Simulation summary

In the lab, In2Si2O7 (C2/m) at ambient pressure shows a density of 5.112 g/cm³. In the lab, In2Si2O7 (Fd-3m) at ambient pressure shows a = 9.413 Å (powder, X-ray diffraction). HSE06 hybrid DFT predicts that In2Si2O7 (space group Fd-3m) (at 15 GPa) has a lattice constant a of 9.260 Å, a density of 6.655 g/cm³, a mean distance to the nearest neighbour of 1.831 Å, a shortest distance from Si to its first shell of neighbours of 1.766 Å, a longest distance from Si to its first shell of neighbours of 1.766 Å and a change in volume of -4.966 %.
rVV10 predicts that C23H11F5O2S2 (space group P-1, No. 2) has a calculated smallest direct gap of 1.579 eV.
rev-vdW-DF2 predicts that CuN3 (space group I4_1/amd, No. 141) has a volume of 12.4 Å³/atom.
DFT (PBEsol) gives HfV8Mo2W (space group P3m1) a density of states within about 0.4 eV of the Fermi level of 0.791 states/eV per atom.
HSE06+D3 predicts that C4H20B4Cl2N2O6 (space group P-1, No. 2) (under 3 GPa) has a calculated band gap of 5.25 eV.
r²SCAN+D3(BJ)-ATM+SOC gives BaMg2Si2O7 (space group C2/c, No. 15) (uniaxially strained by +2% along [100], zero transverse strain) a mean electron effective mass of 0.43 m_e.
r²SCAN+D3(BJ) gives BiSnPS6 (space group R3, No. 146) (+3% equibiaxial strain in (0001), other strain components zero) a mean distance to the nearest neighbour of 2.371 Å, a shortest distance from S to its first shell of neighbours of 2.270 Å and a longest distance from S to its first shell of neighbours of 2.287 Å.
PBEsol+D3(BJ) gives Li2HgSiSe4 (space group Aem2, No. 39) a calculated band gap of 1.74 eV.
Experiment gives SiO2 (amorphous) an electron mass of 0.5 m_e (film, tunnelling effective mass, thermally grown thin oxide, Fowler-Nordheim tunnelling). WC predicts that orthorhombic tridymite (SiO2) (space group C222_1, No. 20) (-1% uniaxial deformation along [100]) has a mean electron effective mass of 1.10 m_e.
GW (G₀W₀@r²SCAN) predicts that KBaP (space group F-43m) (+2.4% biaxial strain in the (110) plane) has a calculated band gap of 1.88 eV.
DFT (PBEsol) predicts that InGaO3 (space group P6_1, No. 169) (-1% uniaxial deformation along [0001]) has a mean electron effective mass of 0.32 m_e.
DFT (PBEsol) predicts that Ba2CuInO3S (space group P4/nmm, No. 129) (shear strain of +1.5% between the [110] and [001] directions) has an onset of strong absorption (10 per μm) of 2.548 eV, a reflectance at 589 nm of 21.32 %, a refractive index at 589 nm of 2.696, an extinction coefficient at 589 nm of 0.213, a refractive index at 193 nm of 2.624 and an extinction coefficient at 193 nm of 1.695.
r2SCAN meta-GGA gives Sn2GePb (space group I-42d, No. 122) a calculated band gap of 0.00 eV.
PET-OMat-S (machine-learned potential) predicts that Ni7Al2 (space group P-3m1, No. 164) has an elastic constant C11 of 322.3 GPa, an elastic constant C12 of 137.9 GPa, an elastic constant C13 of 88.55 GPa, an elastic constant C33 of 370.9 GPa and an elastic constant C44 of 38.66 GPa.
r2SCAN meta-GGA gives Ca2GeS3 (space group C2/c, No. 15) (remark: doubtful) a mean electron effective mass of 0.62 m_e.
PET-OMAD-S+D3(BJ) (machine-learned potential) predicts that Cs5AuCl4 (space group C2/m, No. 12) has a volume of 39.2 Å³/atom.
PET-OMat-S (machine-learned potential) gives Cd5OTe4 (space group I-4m2, No. 119) (under 2 GPa) a volume of 29.8 Å³/atom.
DFT (PBEsol) predicts that UPt4Sn (space group F-43m, No. 216) has a Poisson's ratio (Hill average) of 0.341, a longitudinal speed of sound in a polycrystal of 4.109 km/s, a transverse speed of sound in a polycrystal of 2.018 km/s and an elastic Debye temperature of 257.9 K.
DFT (PBEsol) predicts that CoCu15 (space group P-6m2) (remark: without LO-TO splitting) has a highest zone-center phonon frequency of 267 cm-1.
CAM-B3LYP predicts that Cu2ZnSnS2Se2 (space group Fmm2, No. 42) has a volume of 22.0 Å³/atom.
HSEsol predicts that 2H-TaS2 has a density of states within about 0.4 eV of the Fermi level of 0.528 states/eV per atom.
rev-vdW-DF2 predicts that SnZrSe2Te2 (space group Cm, No. 8) (-3.6% equibiaxial strain in (100), other strain components zero) has a density of states within about 0.2 eV of the Fermi level of 0.302 states/eV per atom, an energy relative to the unstrained cell of 24.63 meV/atom and a mean in-plane stress, positive in tension of -3.933 GPa.
DFT (PBEsol) gives VMo2C2 (space group R-3m) a calculated band gap of 0.00 eV.
DFT (PBEsol) gives EuZnSbF (space group P4/nmm, No. 129) a net magnetic moment of 1.73 μB/atom.
r2SCAN meta-GGA predicts that MgLaNi4 (space group F-43m, No. 216) (+3% equibiaxial strain in (001), other strain components zero) has a density of states within about 0.2 eV of the Fermi level of 0.924 states/eV per atom, an energy relative to the unstrained cell of 19.09 meV/atom and a mean in-plane stress, positive in tension of 6.764 GPa.
DFT-LDA gives MgAl2Se4 (space group Aem2, No. 39) (remark: doubtful: it includes the strain energy of another functional's geometry) a formation energy of -0.97 eV/atom.
HSE06 hybrid DFT predicts that AlGaTe2 (space group P4/nmm, No. 129) ((001) plane strained biaxially by -1.5%) has a volume of 24.2 Å³/atom.
r2SCAN meta-GGA gives Rb2Cd2PBi (space group P4mm) an elastic constant C33 of 32.91 GPa, an elastic constant C44 of 9.36 GPa, a Poisson's ratio (Hill average) of 0.263, a longitudinal speed of sound in a polycrystal of 2.735 km/s, a transverse speed of sound in a polycrystal of 1.551 km/s and an elastic Debye temperature of 161.9 K.
DFT (PBEsol) gives HfWMn4 (space group F-43m) a density of states within about 0.2 eV of the Fermi level of 1.604 states/eV per atom.
r²SCAN+D3(BJ) gives C4HN5 (space group P2_1/c, No. 14) (+2.4% equibiaxial strain in (010), other strain components zero) (remark: doubtful) a hole mass (harmonic mean over directions) of 6.771 m_e.
PET-OMat-S (machine-learned potential) gives Mg4Au3In (space group P4/mmm) a lowest optical phonon at the zone centre (negative if imaginary) of 37.29 cm⁻¹.
AM05 predicts that NaHgPS4 (space group I-4, No. 82) has a calculated smallest direct gap of 2.532 eV.